First-principles data

With BLYP, we obtain for bcc Rb a mean density of states in a window of roughly ±0.2 eV centred on E_F of 0.802 states/eV per atom and a Fermi velocity averaged over the Fermi surface of 7.810 10⁵ m/s.
With PET-OMat-S (machine-learned potential), we obtain for titanium vanadium oxide (TiV3O8) [Cm] (-1.2% biaxial strain parallel to (001)) an E_strain of 2.900 meV/atom and a mean in-plane stress σ_∥ (positive = tensile) of -3.279 GPa.
With PBE, we obtain for vanadium zirconium nitride (V4ZrN5) [R-3m] (remark: doubtful: it includes the strain energy of another functional's geometry) a formation energy per atom of -1.28 eV atom⁻¹.
With SCAN, we obtain for lanthanum lutetium nickel oxide (LaLuNi2O6) [Imm2] (alternating spin-up and spin-down (110) planes) a magnetic moment per atom of 0.00 μB per atom.
With PET-OMat-S (machine-learned potential), we obtain for δ-Ni2Al3 a V/N of 13.8 Å³ per atom.
With PBEsol, we obtain for intermetallic Co2Ni2Al3 [R-3m] (+2.4% biaxial strain parallel to (0001)) (remark: doubtful) a cell parameter along the c axis of 40.81 angstrom, a calculated density of 6.062 g/cc, a ⟨d_NN⟩ of 2.421 angstrom, a minimum first-shell coordination distance d_min of Co of 2.401 angstrom and a strain component in the direction normal to (0001) of -2.210 %.
Calculations on HfSeTe [P2/m] (+2.4% [100] uniaxial strain) with MACE-MPA-0+D3(BJ) (machine-learned potential) yield an E_strain of 1.573 meV/atom and a uniaxial normal stress (compression negative) of 0.752 GPa.
With PBEsol, we obtain for Mg2GeSiO6 [R3] (+1% biaxial strain parallel to (0001)) a calculated electronic band gap of 4.43 eV.
Calculations on vacancy-ordered double perovskite K2PtBr6 [Fm-3m] with r²SCAN+rVV10 (remark: doubtful) yield a hole effective mass m_h* harmonically averaged over directions of 1.218 m_e.
Calculations on TiMoRuCo [Pmmm] (on the lattice of WMoRuCo) with PBEsol yield a mean density of states in a window of roughly ±0.2 eV centred on E_F of 1.286 states/eV per atom, a Fermi velocity averaged over the Fermi surface of 3.780 10⁵ m/s and a largest single-site spin moment (m_max) of 0.001 Bohr magnetons.
Calculations on GdBi [Fm-3m] with PBEsol yield a unit-cell edge length a of 6.294 angstrom, a calculated density of 9.757 g/cc, a ⟨d_NN⟩ of 3.147 angstrom, a minimum first-shell coordination distance d_min of Bi of 3.147 angstrom and a d_max from Bi to its first coordination shell of 3.147 angstrom. When it is measured, a = 6.32 Å (rock salt).
Calculations on Hf3ZrC3As [Pmmm] with LDA (VWN) yield a mean density of states in a window of roughly ±0.2 eV centred on E_F of 0.236 states/eV per atom.
With PBEsol, we obtain for In2Al2AsSb3 [Pmm2] (-1.6% biaxial strain parallel to (100)) a hole effective mass m_h* harmonically averaged over directions of 0.097 m_e, an E_strain of 4.837 meV/atom and a mean in-plane stress σ_∥ (positive = tensile) of -1.612 GPa.
Calculations on nickel oxide (NiO) [P4_2/mmc] with PBE yield a V/N of 10.1 Å³ per atom. In experiments on NiO (Fm-3m), the volume is 9.11 Å³/atom (diffraction).
With r2SCAN, we obtain for SnSiO4 [P2_1] (+2.4% [100] uniaxial strain) a calculated minimum direct band gap of 3.277 eV.
Calculations on NaCl-type AlAs with PBE yield a mean density of states in a window of roughly ±0.2 eV centred on E_F of 0.418 states/eV per atom, a Fermi velocity averaged over the Fermi surface of 7.398 10⁵ m/s, an arithmetic mean of the Voigt and Reuss shear moduli of 33.66 GPa, a polycrystalline Young's modulus (Hill) of 88.91 GPa and an energy difference ΔE with respect to the P63/mmc phase of 31.74 meV/atom. In the lab, AlAs (F-43m) shows a shear modulus of 44 GPa and a Young's modulus of 116 GPa.
Calculations on CuAsS2 [P-4m2] (using the CuAsSe2 cell parameters) with PBEsol yield a mean density of states in a window of roughly ±0.2 eV centred on E_F of 0.415 states/eV per atom and a Fermi velocity averaged over the Fermi surface of 3.072 10⁵ m/s.
Calculations on platinum nickel silicide (PtNi4Si5) [P4/mmm] with MACE-MPA-0 (machine-learned potential) yield a wavenumber of the lowest-lying optical phonon at the Brillouin zone centre (negative if imaginary) of -58.10 cm^-1.
With PBEsol, we obtain for MnZnPI [Cm] a mean density of states in a window of roughly ±0.4 eV centred on E_F of 0.179 states/eV per atom and a largest single-site spin moment (m_max) of 3.962 Bohr magnetons.
Calculations on intermetallic LuVCd [Fmm2] with PBE yield a magnetic moment per atom of 0.00 μB per atom.
Calculations on chromium vanadium telluride (Cr2VTe4) [C2/m] ((001) plane strained biaxially by -3%, remaining dimensions unchanged) with PBEsol yield a magnetic moment per atom of 0.99 μB per atom.
With LDA, we obtain for Hf3SnO8 [P-43m] (at 10 GPa) a hole effective mass m_h* harmonically averaged over directions of 1.557 m_e.
Calculations on GdSiNO2 [P63/mcm] with PBE+U yield a V/N of 14.1 Å³ per atom.
With LDA, we obtain for a 2D sheet of Bi3InSe3Te3 a calculated minimum direct band gap of 0.901 eV.